Calculated properties

Tl2BrCl in P4/mmm by PET-MAD-S 1.6 (machine-learned potential) => bulk modulus 22 GPa
Sr3Zr3In2N2 in P-4m2 by DFT-LDA (remark: doubtful: it includes the strain energy of another functional's geometry) => energy of formation -0.70 eV per atom
PtMg₂ in Fm3̄m, No. 225 by DFT (PBE) => volume 20.6 Å³ per atom
HfN in P6₃/mmc, No. 194, +3.6% strain applied along the [0001] axis by DFT (PBEsol) => volume 11.6 Å³ per atom [measured: unstrained HfN (Fm-3m): volume 11.53 Å³/atom (diffraction)]
Heusler Ni₂MnSn in Fm3̄m, No. 225, (111) biaxial strain, ε = -0.75% by DFT (PBEsol) => volume 13.1 Å³ per atom [measured: unstrained Ni2MnSn (Fm-3m): volume 13.91 Å³/atom (diffraction)]
MgO in Fm3̄m, No. 225 by PBEsol+D3(BJ) => hole mass (harmonic mean over directions) 0.848 m_e
wurtzite CuI by PBE0 => theoretical smallest direct gap 2.725 eV [measured: CuI (zincblende, F-43m): band gap 3.12 eV (4 K, exciton absorption series)]
KNbSe2 in P63/mmc by DFT (PBEsol) => volume 22.1 Å³ per atom [measured: volume 22.34 Å³/atom (diffraction)]